First-principles data

| Compound | Space group | Case | Theory | Result | experiment |
|---|---|---|---|---|---|
| CsCl-type AgLi | - | - | DFT (PBEsol) | electronic density of states near the Fermi level (within about 0.2 eV) 0.293 states/eV per atom; Drude plasma energy ħω_p averaged over directions 7.678 eV; direction-averaged ρλ 9.388 10⁻¹⁶ Ω m² | - |
| SnPtO2 | #166 | - | DFT (PBE) | electronic density of states near the Fermi level (within about 0.2 eV) 0.391 states/eV per atom | - |
| C15 Zn2Zr | - | - | r2SCAN meta-GGA | electronic density of states near the Fermi level (within about 0.2 eV) 1.208 states/eV per atom | - |
| B1 yttrium monoselenide | - | - | DFT (PBE) | electronic density of states near the Fermi level (within about 0.2 eV) 0.502 states/eV per atom; avg. Fermi velocity vF 8.419 10⁵ m/s | - |
| kotulskite (PdTe) | P63/mmc | - | DFT (PBE) | electronic density of states near the Fermi level (within about 0.2 eV) 0.509 states/eV per atom; avg. Fermi velocity vF 5.705 10⁵ m/s | - |
| TiTaGe2 | P4mm | on the lattice of TiMoGe2 | DFT (PBEsol) | electronic density of states near the Fermi level (within about 0.2 eV) 0.533 states/eV per atom; avg. Fermi velocity vF 5.634 10⁵ m/s; Drude plasma energy ħω_p averaged over directions 5.724 eV; ωp (basal plane) 6.415 eV; intraband plasma energy for polarisation parallel to the c axis 3.998 eV; direction-averaged ρλ 9.389 10⁻¹⁶ Ω m² | - |
| Ta3HfC4 | P4/mmm | on the lattice of Ta3TiC4 | LDA+SOC | electronic density of states near the Fermi level (within about 0.2 eV) 0.302 states/eV per atom | - |
| HfZr2C3 | #139 | lattice fixed to that of Zr2TaC3 | optB88-vdW | electronic density of states near the Fermi level (within about 0.2 eV) 0.134 states/eV per atom | - |
| zirconium monotelluride (ZrTe) | #187 | uniaxial strain ε = -2.4% along [0001] | r2SCAN meta-GGA | electronic density of states near the Fermi level (within about 0.2 eV) 0.152 states/eV per atom; avg. Fermi velocity vF 2.947 10⁵ m/s; strain energy Es 6.037 meV per atom; uniaxial stress σ (positive in tension) -3.401 GPa | - |
| fcc iridium | - | sheared by +1.8% between the [001] and [110] axes | DFT (PBE) | electronic density of states near the Fermi level (within about 0.2 eV) 0.961 states/eV per atom; avg. Fermi velocity vF 7.547 10⁵ m/s; Drude plasma energy ħω_p averaged over directions 10.41 eV; direction-averaged ρλ 3.727 10⁻¹⁶ Ω m²; strain energy Es 3.799 meV per atom; shearing stress (τ) 4.705 GPa | Ir (Fm-3m): product of resistivity and mean free path = 3.8 10⁻¹⁶ Ω m² (film, 295 K, by Fuchs' model, Fuchs-Sondheimer fit of resistivity against thickness) |
| niobium metal (Nb) | #229 | - | DFT (PBEsol) | electronic density of states near the Fermi level (within about 0.2 eV) 1.471 states/eV per atom; avg. Fermi velocity vF 5.745 10⁵ m/s; C11 269.0 GPa; C12 140.5 GPa; Drude plasma energy ħω_p averaged over directions 9.428 eV; direction-averaged ρλ 3.832 10⁻¹⁶ Ω m² | C11 = 247.4 GPa (bcc, single crystal, ultrasonic), C12 = 134.5 GPa (bcc, single crystal, 300 K, adiabatic), plasma energy = 7.91 eV (from infrared Drude fit, optical), product of resistivity and mean free path = 3.7 10⁻¹⁶ Ω m² (the empirical constant of Goodman and Kuhn) |
| Ta2NbCN2 | P3m1 | - | DFT (PBEsol) | electronic density of states near the Fermi level (within about 0.2 eV) 0.400 states/eV per atom; G_Hill 217.7 GPa; Young's modulus (Voigt–Reuss–Hill average) 536.4 GPa; C11 610.5 GPa; C12 205.4 GPa; C13 135.8 GPa | - |
| MoWTa | #156 | - | DFT (PBE) | electronic density of states near the Fermi level (within about 0.2 eV) 0.461 states/eV per atom; avg. Fermi velocity vF 7.508 10⁵ m/s | - |
| NbZrHf2N4 | #119 | - | RPBE | electronic density of states near the Fermi level (within about 0.2 eV) 0.395 states/eV per atom | - |
| TiNbHfN3 | #107 | - | DFT (PBEsol) | electronic density of states near the Fermi level (within about 0.2 eV) 0.376 states/eV per atom; Drude plasma energy ħω_p averaged over directions 7.409 eV; ωp (basal plane) 8.796 eV; intraband plasma energy for polarisation parallel to the c axis 3.153 eV; direction-averaged ρλ 7.171 10⁻¹⁶ Ω m²; (ρλ)_ab 5.361 10⁻¹⁶ Ω m² | - |
| NiLa | #63 | - | PBEsol+SOC | electronic density of states near the Fermi level (within about 0.2 eV) 0.828 states/eV per atom; avg. Fermi velocity vF 3.900 10⁵ m/s | - |
| Ta2NbC3 | #139 | lattice fixed to that of ZrTa2C3 | DFT (PBEsol) | electronic density of states near the Fermi level (within about 0.2 eV) 0.295 states/eV per atom; Drude plasma energy ħω_p averaged over directions 6.771 eV; ωp (basal plane) 7.731 eV; intraband plasma energy for polarisation parallel to the c axis 4.244 eV; direction-averaged ρλ 9.084 10⁻¹⁶ Ω m²; (ρλ)_ab 7.047 10⁻¹⁶ Ω m² | - |
| TaHfC2 | #164 | - | DFT (PBEsol) | electronic density of states near the Fermi level (within about 0.2 eV) 0.290 states/eV per atom; avg. Fermi velocity vF 6.077 10⁵ m/s; G_Hill 166.8 GPa; Young's modulus (Voigt–Reuss–Hill average) 414.0 GPa; C11 499.8 GPa; C12 129.6 GPa | TaHfC2 (alloy, Fm-3m): Young's modulus = 549 GPa (95.7% dense) |
| Pt2Al3 | P-3m1 | +3% biaxial strain in the (0001) plane, other dimensions held | vdW-DF-C09 | electronic density of states near the Fermi level (within about 0.2 eV) 0.189 states/eV per atom; strain energy Es 30.83 meV per atom; direction-averaged in-plane stress σip (positive for tension) 9.388 GPa | - |
| beta-tin | - | at 4.5 gigapascals | PBE+SOC | electronic density of states near the Fermi level (within about 0.2 eV) 0.422 states/eV per atom; avg. Fermi velocity vF 13.31 10⁵ m/s | - |
| HfTaNb2C4 | I-4m2 | - | DFT (PBEsol) | electronic density of states near the Fermi level (within about 0.2 eV) 0.305 states/eV per atom; G_Hill 223.4 GPa; Young's modulus (Voigt–Reuss–Hill average) 540.0 GPa; C11 703.5 GPa; C12 107.8 GPa; C13 111.7 GPa | - |
| MoWC | #156 | - | DFT (PBE) | electronic density of states near the Fermi level (within about 0.2 eV) 0.466 states/eV per atom; avg. Fermi velocity vF 6.574 10⁵ m/s | - |
| Rb | Im-3m | +1.6% biaxial strain in the (001) plane, other dimensions held | PBE+SOC | electronic density of states near the Fermi level (within about 0.2 eV) 0.750 states/eV per atom; avg. Fermi velocity vF 8.300 10⁵ m/s; Drude plasma energy ħω_p averaged over directions 4.335 eV; ωp (basal plane) 4.336 eV; intraband plasma energy for polarisation parallel to the c axis 4.333 eV; direction-averaged ρλ 22.85 10⁻¹⁶ Ω m² | unstrained Rb (Im-3m): plasma energy = 3.65 eV (from optical plasma edge, core polarisation neglected) |
| ditungsten nitride (W2N) | #141 | - | DFT (PBE) | electronic density of states near the Fermi level (within about 0.2 eV) 0.568 states/eV per atom | - |